Simulation summary

LDA run on ordered Hf0.5Zr0.5N in #187 finished: volume per atom = 11.4 Å^3/atom
MACE-MPA-0 (machine-learned potential) run on InS in Fm-3m finished: volume per atom = 22.6 Å^3/atom; vs experiment: InS (Pnnm): volume = 23.29 Å³/atom (diffraction)
LDA run on ordered Hg0.5Zn0.5Te in #166 finished: volume per atom = 24.7 Å^3/atom
rev-vdW-DF2 run on H2SeO3 in P1, at 4 GPa finished: volume per atom = 9.4 Å^3/atom
rev-vdW-DF2 run on CoPtGeSi in #99 finished: volume per atom = 13.8 Å^3/atom
PBEsol+D3 run on 2H-SnS2 in #164, +3% biaxial strain in the (0001) plane finished: volume per atom = 22.2 Å^3/atom
PBE run on magnesium cadmium copper oxide MgCd2Cu3O6 in #156 finished: volume per atom = 13.1 Å^3/atom
PBE run on rhodium lead germanide Rh6PbGe in #187 finished: volume per atom = 15.3 Å^3/atom